Al2In2PAsSb2 (space group Cm)
functional: DFT-HSE06
mean atomic volume: 27.9 Å3/atom

Sc2BiO2 (space group I4/mmm)
functional: OFR2
mean atomic volume: 16.8 Å3/atom

La4Zn (space group I4/mmm)
functional: SevenNet-0 (machine-learned potential)
mean atomic volume: 32.8 Å3/atom

copper chromium diselenide (space group R3m)
functional: v2-sregTM
largest atomic spin magnetic moment: 2.991 μB

ZrTiTa2Mo6 (space group Amm2), -1.5% equibiaxial strain in (001)
functional: OFR2
computed energy gap: 0.00 eV

Ti3InO (space group Cmmm)
functional: DFT (LDA)
mean atomic volume: 14.4 Å3/atom

Mg2CuN2 (space group C2/m)
functional: DFT-PBEsol
enthalpy of formation: -0.35 eV per atom

bcc sulfur hexafluoride (space group Im-3m), under 2 GPa
functional: rSCAN
computed lowest direct band-gap energy E_dir: 7.436 eV

Sc2S2Se (space group Immm)
functional: mBJ
electron effective mass: 0.61 m0

WPd3Cu2 (space group P4/mmm)
functional: DFT-r2SCAN
computed energy gap: 0.00 eV

Ti4Bi2Sb5As (space group Amm2)
functional: DFT-r2SCAN
mean atomic volume: 21.7 Å3/atom

Nb4Ni (space group C2/m)
functional: DFT-HSE06
computed energy gap: 0.00 eV

CsVN2 (space group Fd-3m)
functional: DFT-PBEsol
mean atomic volume: 17.7 Å3/atom

PNO (space group Cc), +1.5% biaxial strain in the (001) plane
functional: DFT-r2SCAN
lowest optical-branch frequency at the BZ center (negative for an imaginary mode): 215.5 cm⁻¹
average κL at room temperature: 46.89 W/(m·K)
isotopically pure lattice thermal conductivity κ_pure at room temperature, averaged over x, y and z: 46.95 W/(m·K)

MgZn3Se3Te (space group Amm2), +3% equibiaxial strain in (001)
functional: DFT-r2SCAN
remark: without LO-TO splitting
top zone-centre optical mode: 274 cm⁻¹

NiZnGaAl (space group F-43m)
functional: RPA@r²SCAN
enthalpy of formation: -0.04 eV per atom

Co3Cd2B2 (space group Cmmm)
functional: DFT-PBEsol
remark: without LO-TO splitting
top zone-centre optical mode: 834 cm⁻¹

BaS2O6 (space group R3)
functional: r²SCAN+D3(BJ)
remark: doubtful
lattice constant c: 15.72 angstrom

NbGeAs (space group P4/nmm)
functional: MACE-MPA-0 (machine-learned potential)
mean atomic volume: 17.3 Å3/atom

ZrNi2Si2 (space group I4/mmm), under uniaxial strain of +0.75% in the [001] direction
functional: BLYP
mean atomic volume: 14.5 Å3/atom
experimental value: unstrained ZrNi2Si2 (I4/mmm): volume = 13.61 Å³/atom (diffraction)

Cu2SiS3 (space group Cmc21), -1% uniaxial strain along [100]
functional: SG4
strain energy: 0.570 meV atom⁻¹
uniaxial stress (+ tensile, − compressive): -0.976 GPa

ZnVN2 (space group R-3m)
functional: DFT-HSE06
mean atomic volume: 9.1 Å3/atom

YAg2Ga2 (space group I4/mmm)
functional: PET-MAD-S 1.6 (machine-learned potential)
mean atomic volume: 19.3 Å3/atom

Zn3SSe2 (space group Cc)
functional: r²SCAN+D4
remark: doubtful: it includes the strain energy of another functional's geometry
enthalpy of formation: -0.90 eV per atom

Zr2SSe2Te (space group Pm), under uniaxial strain of +1.6% in the [001] direction
functional: DFT (LDA)
electronic DOS in a window of about ±0.2 eV centered on the Fermi energy: 0.166 states/eV per atom
strain energy: 2.003 meV atom⁻¹
uniaxial stress (+ tensile, − compressive): 1.591 GPa

B2 cobalt monosilicide, shear strain of +6.75% between the [001] and [110] directions
functional: r²SCAN+rVV10
net spin moment: 0.46 μB per atom

BaPt4Cd (space group F-43m), -1% equibiaxial strain in (001)
functional: DFT-HSE06
lowest optical-branch frequency at the BZ center (negative for an imaginary mode): 63.27 cm⁻¹

CaBiAsO6 (space group P312)
functional: DFT (LDA)
Debye temperature ΘD from the average sound velocity: 424.4 K

Hf4AlPb (space group I422)
functional: DFT-PBEsol
electronic DOS in a window of about ±0.2 eV centered on the Fermi energy: 0.619 states/eV per atom
modulus of rigidity (Hill average): 66.18 GPa
Hill-averaged Young's modulus: 167.4 GPa
elastic constant C11: 179.1 GPa
elastic constant C12: 92.97 GPa
elastic constant C13: 73.41 GPa

SnB2TiSe6 (space group R-3)
functional: DFT-r2SCAN
enthalpy of formation: -0.43 eV per atom

CaNbNO2 (space group P4mm)
functional: DFT-r2SCAN
⟨ε∞⟩: 4.731
long-wavelength index of refraction (isotropic average): 2.175
optical birefringence (extraordinary minus ordinary): 0.079

NbNiCo4 (space group F-43m)
functional: PBEsol+DMFT
computed energy gap: 0.00 eV